Simulation summary

Calculations on the (100) surface of LaOsGe3 (space group I4mm) (17.7 Å film) with WC (remark: doubtful: it includes the strain energy of another functional's geometry) yield a surface formation energy of 1.33 J/m2. With EAM (force field), we obtain for tetragonal Ta3Au2 (space group #139) (remark: doubtful: it relaxed to a cell whose proportions differ from the given one's by over 8%) a V/N of 18.2 Å³/atom. Calculations on a cadmium substitutional on magnesium in tetragonal MgC2 (space group #136) (1-in-16 replacement) with r2SCAN yield a substitution energy of 2.06 eV. Calculations on the (100) surface of TiCuGeSi (space group P4/nmm) (10.8 Å film) with r2SCAN+SOC yield an E_vac − E_F of 4.63 eV. Calculations on tetragonal PtAu2Zn (space group #123) with PBEsol yield a density of electronic states g(E) within roughly 0.4 eV on either side of the Fermi level of 0.189 states/eV per atom. Calculations on the (110) tetragonal VRh3Ga2 surface (space group #123) (4.0-Å-thick slab) with r2SCAN yield an average nearest-neighbor distance of 2.496 Å, a film thickness (nucleus to nucleus) of 2.277 Å and a shortest interatomic contact of 2.416 Å. Calculations on neutral hydrogen in an interstitial position in rhombohedral CdS (space group #160) (24 atoms per supercell) with HSE06 (remark: doubtful: the moment doesn't fit the electron count, so bands are partly filled on this k-mesh) yield a calculated largest eigenvalue gap in the neighborhood of the Fermi level of 1.675 eV, a calculated energy of the lowest unoccupied state relative to the highest occupied state of 0.000 eV, a total spin magnetic moment of the cell of 0.750 Bohr magnetons and a highest spin moment of any atom of 0.168 Bohr magnetons. As measured, undoped CdS (P63mc) has a band gap of 2.42 eV. Calculations on the (100) tetragonal RhNi surface (space group #141) (3.6-Å-thick slab) with HSEsol yield a calculated band gap of 0.00 eV. Calculations on a niobium substitutional on silicon (site 2 of 4) in triclinic SiO2 (space group #1) (1-in-16 replacement) with r2SCANh yield a calculated largest eigenvalue gap in the neighborhood of the Fermi level of 4.003 eV, a calculated energy of the lowest unoccupied state relative to the highest occupied state of 2.407 eV, a total spin magnetic moment of the cell of 1 Bohr magnetons and a highest spin moment of any atom of 0.465 Bohr magnetons. In experiments on undoped SiO2 (amorphous, fused silica), the band gap is 9.0 eV (298 K). Calculations on orthorhombic Mn3Pt4Ni4 (space group #71) with r2SCAN yield a theoretical density of 13.32 g cm⁻³, an average nearest-neighbor distance of 2.576 Å, an a-axis length of 2.757 Å, a lattice parameter b of 3.513 Å, a lattice parameter c of 30.38 Å and an average distance from Mn to its 12 nearest neighbors of 2.686 Å. With PBEsol, we obtain for monoclinic Tl3SbAs2Te6 (space group #12) (remark: doubtful: the gap is so narrow that the bands may be inverted) a hole conductivity effective mass (directional harmonic mean) of 0.170 mₑ. Calculations on an antimony substitutional on tellurium in orthorhombic Sn2STe (space group #26) (1-in-8 replacement) with r2SCAN (remark: doubtful) yield a substitution energy of 1.16 eV. Calculations on the (100) orthorhombic W5Ag3 surface (space group #71) (8.3-Å-thick slab) with PBEsol yield a surface formation energy of 2.71 J/m2. Calculations on rhombohedral Ca4S3 (space group #166) with v2-sregTM yield a density of electronic states g(E) within roughly 0.2 eV on either side of the Fermi level of 0.203 states/eV per atom. Calculations on monoclinic KNiCl3 (space group #12) with SevenNet-0 (machine-learned potential) (remark: doubtful: it relaxed to a cell whose proportions differ from the given one's by over 8%) yield a bulk modulus of 10 GPa. With r2SCAN, we obtain for SrCaPdGa (space group Amm2) a formation enthalpy of -0.59 eV/atom. Calculations on a neutral Ge vacancy in Co3GaGe2 (space group P6/mmm) (36-atom cell, from the pure elements) with PET-OMat-S (machine-learned potential) yield a defect formation enthalpy ΔH_f of 2.85 eV. Calculations on the (100) surface of PbO2 (space group Pnnm) (12.5 Å film) with LDA yield a calculated band gap of 0.38 eV. Experiment gives bulk PbO2 (β, P42/mnm) an optical gap of 1.7 eV. With r2SCAN, we obtain for the (11-20) hexagonal MgPbSSe surface (space group #187) (3.9-Å-thick slab) a surface formation energy of 0.19 J/m2. Calculations on the (11-20) rhombohedral Cd2Hg3S2Te3 surface (space group #160) (4.4-Å-thick slab) with PBEsol yield an ionization potential (IP) of 5.29 eV. With rev-vdW-DF2, we obtain for a sheet of monoclinic NbSn2PtS8 (space group #10) (2 layers thick) (remark: doubtful) an E_vac − E_F of 5.78 eV. With PBEsol, we obtain for a (0001) film of V4Mo (about 9 Å thick ({111} on the underlying cubic axes)) an a-axis length of 4.222 Å, an average nearest-neighbor distance of 2.427 Å and a height difference Δz between the highest and lowest atoms of 7.228 Å. Calculations on triclinic CaSn2S5 (space group #2) with r2SCAN yield a calculated band gap of 1.18 eV. With GW (G0W0@r2SCAN), we obtain for orthorhombic SrO2 (space group #63) a calculated band gap of 5.19 eV.